Simulation summary

| formula | symmetry | system | method | remark | result | measured |
|---|---|---|---|---|---|---|
| BaPtZnIn | R3m | (112̄0) surface, 9.0 Å film | HISS+SOC | doubtful | DOS near E_F (about ±0.2 eV) 0.497 states/eV per atom | - |
| Mg3Pd3Ga2 | Cmcm | (110) surface, 7.7 Å film | HSE | - | DOS near E_F (about ±0.2 eV) 0.327 states/eV per atom | - |
| V₄CrIr₅ | P4/mmm | - | r²SCAN-L | - | DOS near E_F (about ±0.2 eV) 1.071 states/eV per atom | - |
| TiCoGe | Pnma | (100) surface, 6.1 Å film | r²SCAN+rVV10 | - | DOS near E_F (about ±0.2 eV) 0.525 states/eV per atom | - |
| Sc₅FeZn₄ | P4/mmm | (110) surface, 6.8 Å film | HSE12 | - | DOS near E_F (about ±0.2 eV) 0.433 states/eV per atom; spin polarisation in the vicinity of the Fermi level -4.91 %; max. atomic spin moment m_s 2.789 Bohr magnetons | - |
| CoTeBr | Pmmn | 2D sheet, 1 layer | r²SCAN | - | DOS near E_F (about ±0.2 eV) 0.285 states/eV per atom; spin polarisation in the vicinity of the Fermi level 15.84 %; max. atomic spin moment m_s 0.335 Bohr magnetons | - |
| FeCoPI | Pmm2 | - | r²SCAN+rVV10 | - | DOS near E_F (about ±0.2 eV) 0.515 states/eV per atom; average Fermi velocity 3.201 10⁵ m/s | - |
| Mn₃Sn | P6₃/mmc | - | DFT-LDA | - | DOS near E_F (about ±0.2 eV) 1.502 states/eV per atom; spin polarisation in the vicinity of the Fermi level 60.33 %; max. atomic spin moment m_s 1.354 Bohr magnetons | ordered moment 3 μB (for Mn, by neutron diffraction) |
| V₂Ru | P3̄m1 | (101̄1) surface, 10.7 Å film | r²SCAN | - | DOS near E_F (about ±0.2 eV) 0.863 states/eV per atom | - |
| TaPd | P4/nmm | - | MS1 | - | DOS near E_F (about ±0.2 eV) 0.504 states/eV per atom; average Fermi velocity 5.119 10⁵ m/s | - |
| Mg₃ScNi₄ | P4/mmm | (110) surface, 6.5 Å film | r²SCAN | - | DOS near E_F (about ±0.2 eV) 0.560 states/eV per atom | - |
| Pt₃Pd | P6₃/mmc | (0001) surface, 4.6 Å film | v2-sregTM | - | DOS near E_F (about ±0.2 eV) 1.878 states/eV per atom | - |
| PtNi₅Al₆ | Cmmm | (010) surface, 18.5 Å film | HSE | - | DOS near E_F (about ±0.2 eV) 0.316 states/eV per atom | - |
| Mn₃Fe | - | film, in (0001) orientation,, about 12 Å thick ({0001} on the underlying hexagonal axes), with Ni for the outermost Fe | HISS | - | DOS near E_F (about ±0.2 eV) 0.586 states/eV per atom | - |
| MgLaRhGe₂ | I4̄m2 | (100) surface, 12.5 Å film | EV93 | - | DOS near E_F (about ±0.2 eV) 0.580 states/eV per atom | - |
| Ru₂Co | P6̄m2 | (112̄0) surface, 4.0 Å film | GGA-PBEsol | - | DOS near E_F (about ±0.2 eV) 1.369 states/eV per atom; spin polarisation in the vicinity of the Fermi level 7.30 %; max. atomic spin moment m_s 1.635 Bohr magnetons | - |
| Rh₂Sn₃ | P6₃/mmc | (112̄0) surface, 8.3 Å film | vdW-DF3-opt1 | - | DOS near E_F (about ±0.2 eV) 0.603 states/eV per atom | - |
| HfNbSn | I4/mmm | - | rMS-RPBEl | - | DOS near E_F (about ±0.2 eV) 0.492 states/eV per atom | - |
| Mg₂Ru₂Sn | P4/mbm | (100) surface, 9.9 Å film | rev-vdW-DF2 | - | DOS near E_F (about ±0.2 eV) 0.939 states/eV per atom | - |
| Pd₂AsTe | P6̄m2 | (112̄0) surface, 6.0 Å film | HSEsol | - | DOS near E_F (about ±0.2 eV) 0.375 states/eV per atom | - |
| TiCuSb | I4/mmm | (001) surface, 20.1 Å film | r²SCAN | - | DOS near E_F (about ±0.2 eV) 0.629 states/eV per atom | - |
| SrMg₂Rh | R3m | (112̄0) surface, 11.5 Å film | HSE | - | DOS near E_F (about ±0.2 eV) 0.412 states/eV per atom | - |
| YScIr | Pnma | (001) surface, 12.8 Å film | vdW-DF3-opt2 | - | DOS near E_F (about ±0.2 eV) 0.974 states/eV per atom | - |
| ZrNiGa | P6̄2m | (101̄0) surface, 11.8 Å film | HSE | - | DOS near E_F (about ±0.2 eV) 0.452 states/eV per atom | - |